Simulation summary

With HSE06@PBE, we obtain for a 2D form of MoTe2 a calculated band gap of 1.7 eV.
When VIr3 (Pm-3m) is measured, the volume is 13.85 Å³/atom (diffraction). With MACE-MPA-0 (machine-learned potential), we obtain for VIr3 (space group Pm-3m) a volume of 14 Å³/atom.
Measurements on Fe (Fm-3m) find a Young's modulus of 120 GPa (austenite (fcc), 1185 K, dynamic technique) and a C11 of 154 GPa (fcc, 1428 K). Measurements on Fe (bcc, Im-3m) find a shear modulus of 81.6 GPa. With DFT (PBE), we obtain for fcc Fe (space group Fm-3m, #225) (remark: not the ground state) a density of states at the Fermi level of 1.402 states/eV per atom, a mean Fermi velocity of 3.889 10⁵ m/s, a spin polarisation near the Fermi level of 12.92 %, a shear modulus (Hill average) of 146.8 GPa, a Young's modulus (Hill average) of 358.1 GPa and an elastic constant C11 of 343.6 GPa.
With SevenNet-0 (machine-learned potential), we obtain for ZnSnO2 (space group Pm) (+0.75% biaxial strain in the (001) plane) an energy relative to the unstrained cell of 0.356 meV/atom and a mean in-plane stress, positive in tension of 0.479 GPa.
In experiments on ScAlO3 (perovskite, Pnma), the density is 4.28 g/cm³. With DFT (r2SCAN), we obtain for tetragonal ScAlO3 (space group P4/mbm, #127) a density of 4.257 g/cm³, a mean distance to the nearest neighbour of 1.913 Å, a lattice constant a of 5.096 Å, a lattice constant c of 3.603 Å and a shortest distance from Al to another atom of 1.802 Å.
Measurements on LiYO2 (P21/c) find a = 6.116, b = 6.189, c = 6.197 Å (structure determination, on the paper's own axes). Measurements on LiYO2 (phase not stated) find a density of 4.12 g/cm³. Calculations on monoclinic LiYO2 (space group P21/c) with DFT (PBEsol) yield a lattice constant a of 6.154 Å, a lattice constant b of 6.091 Å, a lattice constant c of 6.250 Å, a density of 4.162 g/cm³, a mean distance to the nearest neighbour of 1.988 Å and a β of the conventional cell of 119.5 °.
With DFT (PBEsol), we obtain for trigonal Y2InN3 (space group P-3m1, #164) an elastic constant C33 of 311.2 GPa, an elastic constant C44 of 81.67 GPa, a Poisson's ratio (Hill average) of 0.264, a longitudinal speed of sound in a polycrystal of 6.656 km/s, a transverse speed of sound in a polycrystal of 3.767 km/s and an elastic Debye temperature of 521.5 K.
Calculations on tetragonal Cs2ClBr (space group P4/mmm, #123) (+1.2% biaxial strain in the (001) plane) with PET-OMAD-S (machine-learned potential) yield a lowest optical phonon at the zone centre (negative if imaginary) of 34.54 cm⁻¹.
Calculations on Li2SbNbO6 (space group R-3) (-1% uniaxial strain along [11-20]) with DFT (PBE) yield a calculated band gap of 2.8 eV.
Calculations on Mo2SeTe3 (space group P21/m) with DFT (r2SCAN) yield a density of states within about 0.4 eV of the Fermi level of 0.290 states/eV per atom.
Calculations on cubic HfZrPdAl (space group F-43m, #216) with PET-OMat-S (machine-learned potential) yield a formation energy of -0.2 eV/atom.
Calculations on orthorhombic MnSiN2 (space group Pna2_1, #33) (+1% biaxial strain in the (010) plane) with PBE0 yield a calculated smallest direct gap of 5.091 eV and a largest spin moment on one atom of 4.401 μB.
Calculations on Zn5S3Se2 (space group R3m) (at 2 GPa) with DFT (PBEsol) yield a change in volume of -2.568 %.
Calculations on trigonal Ga5InAs6 (space group P3m1, #156) with GFN1-xTB (tight binding) yield a volume of 24 Å³/atom.
With DFT (PBE), we obtain for MnFeNi2 (space group Pmmm) a magnetic moment of 0.0 μB/atom.
With DFT (PBE), we obtain for orthorhombic Fe2HfSi2 (space group Pbcm, #57) a magnetic moment of 0.2 μB/atom.
With PBE+D3(BJ), we obtain for hexagonal WMoS2Te2 (space group P-6m2, #187) (+1.5% biaxial strain in the (0001) plane) a lattice constant a of 3.366 Å, a lattice constant c of 12.79 Å, a density of 7.924 g/cm³, a mean distance to the nearest neighbour of 2.580 Å, a shortest distance from W to its first shell of neighbours of 2.708 Å and a longest distance from W to its first shell of neighbours of 2.708 Å.
With DFT (PBEsol), we obtain for tetragonal Cu2MnGaSe4 (space group I-4, #82) a magnetic moment of 0.5 μB/atom.
With PET-MAD-S 1.6 (machine-learned potential), we obtain for monoclinic Ti2ZrMoC4 (space group P2/m, #10) a shear modulus (Hill average) of 160.4 GPa, a Young's modulus (Hill average) of 397.4 GPa, a Poisson's ratio (Hill average) of 0.239, a longitudinal speed of sound in a polycrystal of 8.603 km/s, a transverse speed of sound in a polycrystal of 5.040 km/s and an elastic Debye temperature of 750.8 K.
As measured, unstrained NiS (R3m) has a highest zone-centre phonon of 370 cm⁻¹ (Raman). Calculations on alpha-NiS (space group P6_3/mmc, #194) (+2.4% biaxial strain in the (0001) plane) with MACE-MPA-0 (machine-learned potential) (remark: without LO-TO splitting) yield a highest zone-center phonon of 257 cm-1.
Calculations on MnCoNi6 (space group P4/mmm) (-0.8% biaxial strain in the (001) plane) with DFT (PBEsol) yield a volume of 11 Å³/atom.
With MACE-MPA-0 (machine-learned potential), we obtain for orthorhombic InGa2P2As (space group Imm2, #44) (-2.4% uniaxial strain along [100]) a volume of 23 Å³/atom.
With DFT (LDA), we obtain for trigonal HfTiNbN3 (space group P-3m1, #164) (+1.5% uniaxial strain along [0001]) a density of states within about 0.4 eV of the Fermi level of 0.401 states/eV per atom.
Calculations on trigonal MgZnO2 (space group P3m1, #156) with DFT (PBE) yield a volume of 12 Å³/atom.